r²SCAN with independent particles and G0W0's gap, at 589 nm run on zircon-type YVO4, at the r2SCAN geometry finished: refractive index = 2.03, birefringence = 0.171 [experiment: refractive index = 1.98 (zircon type, at 589 nm, synthetic), size of the birefringence = 0.2268 (single crystal, at 589 nm, positive uniaxial)]
r²SCAN+rVV10 with independent particles and G0W0's gap, at long wavelengths run on gamma-CuI (space group F-43m, cubic), structure from r2SCAN with the rVV10 vdW correction finished: refractive index = 2.27 [experiment: refractive index = 2.313 (at 671 nm)]